First-principles data

Calculations on triclinic FeMo2O7 (iron molybdenum oxide) in P-1, #2 with r²SCAN+U yield a computed energy gap of 1.65 eV.
Calculations on BaBeSi2O6 in P21 with HSE yield a computed energy gap of 7.21 eV.
With HSE06 with spin-orbit coupling, we obtain for tetragonal Li2SrAs2 (lithium strontium arsenide) in I4/mmm, #139 a computed energy gap of 0.21 eV.
As measured, Ta2Se (P4/nmm) has a band gap of 0 eV (a metal, no gap). With optB86b-vdW, we obtain for tetragonal Ta2Se (tantalum selenide) in P4/nmm, #129 a computed energy gap of 0.00 eV.